Calculated properties

When ScInAl2O6 (space group P-3m1) (uniaxial [11-20] strain of +1%) is calculated with GGA-PBEsol, the a-axis length is 3.240 Å, the cell parameter along the c axis is 11.66 Å, the D_calc is 4.819 g/cm3, the avg. NN distance r_NN is 1.922 Å, the shortest Al nearest-neighbour distance is 1.856 Å and the d_max from Al to its first coordination shell is 1.885 Å.
When EuMg2Bi2 (space group P-3m1) ((0001) plane strained biaxially by +1.6%) is calculated with MACE-MPA-0 (machine-learned potential), the elastic strain energy is 3.305 meV/atom and the avg. in-plane stress (+ = tension) is 1.021 GPa.
We ran GGA-PBE on willemite-II silicon nitride (uniaxially strained by +3% along [001], zero transverse strain) (remark: doubtful) and found that its CBM effective mass is 0.68 m_0. In experiments on Si3N4 (amorphous), the electron mass is 0.5 m_e (film, approximate value).
When SrCu2Sb2 (space group P4/nmm) (+1% biaxial strain in the (001) plane, other dimensions held) is calculated with rev-vdW-DF2, the density of states within about 0.2 eV of the Fermi energy is 0.330 states/eV per atom, the elastic strain energy is 1.987 meV/atom and the avg. in-plane stress (+ = tension) is 1.261 GPa.
When CuZnS2 (space group Pmc21) (uniaxial [100] strain of -0.75%) is calculated with GGA-PBE, the a-axis length is 3.699 Å, the lattice parameter b is 6.530 Å, the cell parameter along the c axis is 6.276 Å, the D_calc is 4.229 g/cm3, the avg. NN distance r_NN is 2.289 Å and the shortest S nearest-neighbour distance is 2.272 Å.
When hexagonal nickel antimonide is calculated with GGA-PBE, the lowest optical phonon frequency at Γ (imaginary shown as negative) is 122.9 cm-1.
We ran LDA on SnPt2S3Se3 (space group P3m1) (remark: doubtful: the gap is so narrow that the bands may be crossed or inverted) and found that its theoretical band gap is 0.13 eV.
We ran GGA-PBE on Hf4C3N (space group Cmmm) (-1.5% uniaxial strain along [100]) and found that its density of states within about 0.2 eV of the Fermi energy is 0.164 states/eV per atom.
When BiNbC2 (space group P63mc) (external pressure of 1 GPa) is calculated with PBE+D3(BJ), the a-axis length is 3.454 Å, the cell parameter along the c axis is 14.03 Å, the D_calc is 7.466 g/cm3 and the avg. NN distance r_NN is 2.117 Å.
We ran GGA-PBEsol on Ge2Sb2Se2Te3 (space group Cm) ((001) plane strained biaxially by +2.4%) (remark: doubtful) and found that its shortest Sb nearest-neighbour distance is 2.879 Å and its d_max from Sb to its first coordination shell is 3.128 Å.
We ran PET-OMat-S (machine-learned potential) on ScGa2Al3N6 (space group Cm) and found that its heat of formation is -1.14 eV atom⁻¹.
When a sheet of titanium diselenide is calculated with GGA-PBE, the E_vac − E_F is 5.35 eV.
When NbWS3Te (space group Pm) (+1% equibiaxial strain in (001), other strain components zero) is calculated with optB88-vdW (remark: doubtful), the density of states within about 0.4 eV of the Fermi energy is 0.476 states/eV per atom.
When SrTi2ZrO6 (space group P4/mmm) (external pressure of 12 GPa) is calculated with r²SCAN (remark: doubtful), the max. atomic spin moment m_s is 0.001 μB.
When MgCoO2 (space group Cm) (+1% biaxial strain in the (100) plane) is calculated with MACE-MPA-0 (machine-learned potential), the V/N is 12.4 Å³ per atom.
We ran GGA-PBE on MgZnO2 (space group Pmn21) (+1.6% biaxial strain in the (001) plane, other dimensions held) and found that its elastic strain energy is 5.192 meV/atom and its avg. in-plane stress (+ = tension) is 4.322 GPa.
We ran r2SCAN+rVV10 on Ba2PbTi3O9 (space group P-3m1) and found that its CBM effective mass is 0.65 m_0.
We ran GFN1-xTB (tight binding) on W3ReSe8 (space group P-6m2) (external pressure of 4.5 GPa) and found that its V/N is 17.6 Å³ per atom.
When ordered Sn0.5Ge0.25Si0.25 (space group P-4m2) is calculated with HSE, the theoretical E_g (direct) is 0.579 eV.
We ran PW91 on KOs2S6 (space group Fd-3m) and found that its density of states within about 0.4 eV of the Fermi energy is 0.926 states/eV per atom.
We ran PET-MAD-S 1.6 (machine-learned potential) on InB5N6 (space group R32) (remark: doubtful: it includes the strain energy of another functional's geometry) and found that its heat of formation is -0.83 eV atom⁻¹.
When Ga7Te10 (space group R32) is calculated with r²SCAN, the CBM effective mass is 0.75 m_0.
We ran GGA-PBE on PtNi3Si4 (space group Pm) (external pressure of 5 GPa) and found that its a-axis length is 5.231 Å, its lattice parameter b is 3.408 Å, its cell parameter along the c axis is 5.687 Å, its D_calc is 7.919 g/cm3, its avg. NN distance r_NN is 2.305 Å and its shortest Pt nearest-neighbour distance is 2.374 Å.
When CsCl-type iron monoaluminide (uniaxial [001] strain of +2%) is calculated with MACE-MPA-0 (machine-learned potential), the lowest optical phonon frequency at Γ (imaginary shown as negative) is 287.0 cm-1.
When hexagonal gallium phosphide is calculated with r²SCAN (remark: doubtful), the CBM effective mass is 0.19 m_0. In the lab, GaP (F-43m) shows an electron mass of 0.34 m_e (minimum on [100] axis, liquid-helium temperature).
We ran LDA on GeSb2S4 (space group R3m) (uniaxial [0001] strain of +0.5%) (remark: doubtful: the gap is so narrow that the bands may be inverted) and found that its CBM effective mass is 0.16 m_0.
When Zr3TaAl2C2 (space group P3m1) (uniaxial [0001] strain of -1.5%) is calculated with r²SCAN, the a-axis length is 3.264 Å, the cell parameter along the c axis is 14.19 Å, the D_calc is 6.755 g/cm3, the avg. NN distance r_NN is 2.427 Å, the shortest C nearest-neighbour distance is 2.206 Å and the d_max from C to its first coordination shell is 2.299 Å.
When Zr3GeO8 (space group I-42m) (uniaxial [100] strain of +0.5%) is calculated with GGA-PBE, the theoretical E_g (direct) is 4.137 eV.
We ran SevenNet-0 (machine-learned potential) on HfTiN2 (space group P4/mmm) (+1.5% shear strain between [110] and [001]) and found that its elastic strain energy is 0.600 meV/atom and its shear stress is 1.194 GPa.
We ran GGA-PBEsol on Ti2N2O (space group Cmc21) and found that its a-axis length is 10.03 Å, its lattice parameter b is 5.983 Å, its cell parameter along the c axis is 5.427 Å, its D_calc is 2.849 g/cm3 and its avg. NN distance r_NN is 1.845 Å.
When cubic barium titanate (space group Pm-3m) is calculated with GGA-PBE, the V/N is 13.2 Å³ per atom. When BaTiO3 (Pm-3m) is measured, the volume is 12.86 Å³/atom (diffraction).
When FePd2Pt (space group Fmmm) (no spin) is calculated with GGA-PBE, the a-axis length is 5.482 Å, the lattice parameter b is 7.476 Å, the cell parameter along the c axis is 11.07 Å, the D_calc is 13.58 g/cm3 and the avg. NN distance r_NN is 2.655 Å.